crystal; space group; system; theory; remark; result; experimental value
Ca3NSb; Pm-3m; -; GGA-PBEsol; -; calculated smallest direct gap 0.333 eV; -
fluorite-type In2Au; -; biaxially strained by +0.8% in the (001) plane; GGA-PBEsol; -; "resistivity from phonons at 300 K (in the basal plane) 7.799 μΩ cm; resistivity from phonons at 300 K (along c) 8.154 μΩ cm; electron-phonon coupling constant λ 0.400; electrons' mean free path at 300 K 15.06 nm"; unstrained In2Au (Fm-3m): resistivity = 8 μΩ cm (295 K, quoted from Jan et al.), resistivity = 6.3 μΩ cm (273 K)
cadmium zirconate; R-3, no. 148; -; GGA-PBEsol; -; calculated smallest direct gap 3.304 eV; -
WC-type molybdenum phosphide; -; (10-10) plane strained biaxially by +4.5%, remaining dimensions unchanged; GGA-PBEsol; without LO-TO splitting; highest zone-center phonon 358 cm⁻¹; unstrained MoP (P-6m2): highest zone-centre phonon = 409 cm⁻¹ (single crystal, Raman at room temperature)